First-principles data

Compound, Space group, Case, Theory, Remark, Result, experiment
MgAu5Ag2, I4/mmm, -, HSE06 hybrid DFT, -, calculated band-gap energy 0.00 eV, -
RhPd, I4₁/amd, under uniaxial strain of +1% in the [001] direction, DFT (PBEsol), -, calculated band-gap energy 0.00 eV, -
RuPd₃Ge₂Si₂, P4mm, "(001) biaxial strain, ε = +0.75%", DFT (PBEsol), -, average volume per atom 14.5 Å3/atom, -
Mg₃HgTi₄N₈, P1, -, PET-MAD-S 1.6 (machine-learned potential), -, ΔH_f -1.25 eV per atom, -
Ru2CoAl, P4/mmm, -, r2SCAN meta-GGA, -, "speed of sound (longitudinal, polycrystalline) 6.510 km/s; transverse acoustic velocity v_T in polycrystalline form 3.624 km/s; θ_D^el 511.6 K", -
BaNbAs₂O₈, P-3m1, -, MACE-MPA-0 (machine-learned potential), -, K_0 55 GPa, -
Ni12AlP3, P4/mmm, at 3 GPa, r2SCAN meta-GGA, -, relative volume change -1.310 %, -
Al₄Si₃GeO₁₄, R-3m, in the unit cell of Sc₄Si₃GeO₁₄, evGW@r2SCAN, -, lowest photon energy hν with α ≥ 10 μm⁻¹ 6.431 eV; reflectance R at λ = 589 nm 8.079 %; n(589 nm) 1.794; extinction coefficient at 589 nm 0.000; n(193 nm) 2.121; extinction coefficient at 193 nm 0.148, -
beta-Li₃TaO₄, C2/c, -, r2SCAN meta-GGA, -, average electron effective mass 1.61 m_0, -
YbNi2Ge2, I4/mmm, +3% uniaxial strain along [001], DFT (PBEsol), 4f levels left out, calculated band-gap energy 0.00 eV, "unstrained YbNi2Ge2 (I4/mmm): band gap = 0 eV (a metal, no gap)"
K₃SbO₄, P-43n, -, DFT (PBEsol), -, ΔH_f -1.57 eV per atom, -
thiourea (CH₄N₂S), Pnma, at p = 8 GPa, PET-OMat-S+D3(BJ) (machine-learned potential), -, average volume per atom 7.9 Å3/atom, CH4N2S (Pnma) at ambient pressure: volume = 11.27 Å³/atom (diffraction)
Ni5CuSi4, P4/mmm, -, r2SCAN meta-GGA, -, ΔH_f -0.29 eV per atom, -
TaRu5Si4, P4/mmm, -, MACE-MPA-0 (machine-learned potential), -, "second-order elastic constant C44 76.64 GPa; ν_H 0.336; speed of sound (longitudinal, polycrystalline) 6.532 km/s; transverse acoustic velocity v_T in polycrystalline form 3.249 km/s; θ_D^el 457.9 K", -
Bi₃NbO₇, C222₁, -, r2SCAN meta-GGA, doubtful, hole effective mass m_h* harmonically averaged over directions 1.310 m_0, -
β2-Na₂UF₆, -, -, SevenNet-0 (machine-learned potential), -, average volume per atom 13.3 Å3/atom, Na2UF6 (P3): volume = 13.01 Å³/atom (diffraction)
CaF2, P63/mmc, -, HSE06+BSE, -, E_B of the lowest-lying direct exciton 1.124 eV; excitation energy of the lowest-lying bright excitonic state 7.052 eV; refractive index at 589 nm including excitonic effects 1.609, "CaF2 (Fm-3m): exciton binding energy = 1 eV (single crystal, from exciton peak to conduction band bottom, spectra accuracy about 0.6 eV, X-ray emission/quantum yield spectra); CaF2 (phase not stated): refractive index = 1.434 (polycrystal, at 587.6 nm, hot-pressed, Irtran 3)"
Ba₂SiSSe₃, P2₁/m, -, GLLB-SC, -, average electron effective mass 0.80 m_0, -
ordered RhI₂.₅Br₀.₅, Cm, -, rev-vdW-DF2, -, average volume per atom 32.7 Å3/atom, -
Cs2RbIrO6, Fm-3m, -, DFT-LDA, -, minimum optical phonon frequency ω_min at the Γ point (imaginary modes negative) -36.29 cm⁻¹, -
K₂Pt₄SeS₅, Cm, -, PET-OMat-S (machine-learned potential), -, minimum optical phonon frequency ω_min at the Γ point (imaginary modes negative) 47.99 cm⁻¹, -
BiNbO₄, I4₁/amd, -, PET-MAD-S 1.6 (machine-learned potential), without LO-TO splitting, highest phonon wavenumber at q = 0 (without LO–TO splitting) 860 cm⁻¹, "BiNbO4 (Pnna): highest zone-centre phonon = 894 cm⁻¹ (powder, Raman scattering at room temperature)"
Nb₂Mo₂CN₃, P3m1, at p = 3 GPa, r2SCAN meta-GGA, -, relative volume change -0.901 %, -
La₂Sc₄Bi₂S, Cm, -, HSE06 hybrid DFT, doubtful: it includes the strain energy of another functional's geometry, ΔH_f -0.86 eV per atom, -
PbSi₇C₃Ge₅, R3m, at p = 12 GPa, PET-MAD-S 1.6 (machine-learned potential), -, average volume per atom 16.3 Å3/atom, -
In₂Al₃As₃Sb₂, Imm2, "+1.5% equibiaxial strain in (001), other strain components zero", r2SCAN meta-GGA, -, hole effective mass m_h* harmonically averaged over directions 0.154 m_0; strain energy 5.044 meV atom⁻¹; average of the two in-plane principal stresses (tension taken as positive) 1.913 GPa, -
Ni₂AgCu₅, C2/m, -, r2SCAN meta-GGA, -, density of electronic states g(E) within roughly 0.2 eV on either side of the Fermi level 0.469 states/eV per atom; spin polarization P close to the Fermi level -25.19 %; largest local magnetic moment (spin contribution) 0.437 μ_B, -
Mg₂PtO₄, Cmmm, -, RS-DDH, -, calculated min. direct gap 4.412 eV, -
alpha2-Ti₃Al, -, "(10-10) biaxial strain, ε = +2.4%", r2SCAN meta-GGA, -, calculated band-gap energy 0.00 eV, "unstrained Ti3Al (P63/mmc): band gap = 0 eV (metallic, no gap)"
Ta₂Mn₄FeIr, Pm, -, DFT (PBEsol), not the ground state, density of electronic states g(E) within roughly 0.2 eV on either side of the Fermi level 1.156 states/eV per atom; spin polarization P close to the Fermi level -0.37 %; largest local magnetic moment (spin contribution) 1.369 μ_B, -
ordered Al₄.₅In₁.₅N, P-3m1, in the unit cell of Sc₉In₃N₂, DFT (PBEsol), -, calculated band-gap energy 0.00 eV, -
B2 ScAg, Pm-3m, -, DFT (PBEsol), without LO-TO splitting, highest phonon wavenumber at q = 0 (without LO–TO splitting) 168 cm⁻¹, -